Simulation summary

Q: What does r2SCAN give for cubic Mg3Ni2Ga (Fd-3m, No. 227)?
A: The volume is 15.5 Å³ per atom.
Measurements on Mg3Ni2Ga (Fd-3m) find a volume of 15.80 Å³/atom (293 K, diffraction).

Task: estimate the r²SCAN+rVV10 result for Hf3SiO (Cmcm).
Answer: volume 15.7 Å³ per atom

Q: What does r2SCAN give for orthorhombic CuCd2GaSe4 (Pmn2_1, No. 31)?
A: The volume is 25.1 Å³ per atom.

Q: What does r2SCAN give for MnIr3 (P63/mmc)?
A: The volume is 13.9 Å³ per atom.

Task: estimate the r2SCAN result for Zn2GeSiAs4 (I-4).
Answer: volume 22.0 Å³ per atom

Q: What does r²SCAN+rVV10 give for SrGa(HAsO4)(AsO4)·2H2O (P21) (no spin)?
A: The volume is 12.3 Å³ per atom.

Task: estimate the r2SCAN result for orthorhombic ZrNb2C3 (Immm, No. 71).
Answer: volume 11.8 Å³ per atom

Q: What does r2SCAN give for monoclinic YNi9Si3 (C2/m, No. 12)?
A: The volume is 11.8 Å³ per atom.

Q: What does r2SCAN give for orthorhombic Sr2IrO5 (Pnma, No. 62)?
A: The volume is 13.5 Å³ per atom.

Task: estimate the r²SCAN+rVV10 result for LaLuTe6 (Amm2).
Answer: volume 30.7 Å³ per atom

Task: estimate the r2SCAN result for orthorhombic Mg5Pd6Si (Cmmm, No. 65).
Answer: volume 15.3 Å³ per atom

Q: What does r²SCAN+rVV10 give for tetragonal LiGaPo2 (I-42d, No. 122)?
A: The volume is 32.4 Å³ per atom.

Q: What does HSE06+D3 give for rhombohedral Sb2SiTe4 (R-3m, No. 166)?
A: The volume is 28.1 Å³ per atom.

Task: estimate the r2SCAN result for Ca7In3O2 (Cmmm).
Answer: volume 23.6 Å³ per atom

Task: estimate the r2SCAN result for L10 FePd (P4/mmm, No. 123).
Answer: volume 13.7 Å³ per atom

Task: estimate the r2SCAN result for tetragonal LaSnO (P4/nmm, No. 129) (NSP calculation).
Answer: volume 23.5 Å³ per atom